DFT results

compound, symmetry, method, incompressibility [GPa], experiment
L12 NbRh3, -, HSEsol, 309, -
NaCl-type cesium fluoride, -, MS2, 24, "bulk modulus 25 GPa (295 K, average of room-temperature measurements in Landolt-Börnstein)"
Co3O4, Fd-3m, r2SCAN, 230, bulk modulus 190 GPa
marcasite-type iron diselenide, -, "PBEsol, Reuss's bound at 300 K, on the crystal relaxed again in that", 133, "bulk modulus 114.1 GPa (marcasite, single crystal, 298 K, third-order Birch-Murnaghan fit, K0' fixed at 4.6, single-crystal X-ray diffraction)"
filled skutterudite LaFe4Sb12, -, BLYP, 68, "bulk modulus 89 GPa (skutterudite, 298 K, 99% dense)"
BaV2O6·H2O, P2_12_12_1, "BEEF-vdW, Reuss's bound, as under hydrostatic pressure", 24, -
delta-dinickel silicide, -, LAK, 188, "bulk modulus 147 GPa (orthorhombic Pbnm, x-ray diffraction)"
rock-salt KBr, Fm-3m, B3LYP, 13, "bulk modulus 15.55 GPa (298 K, adiabatic)"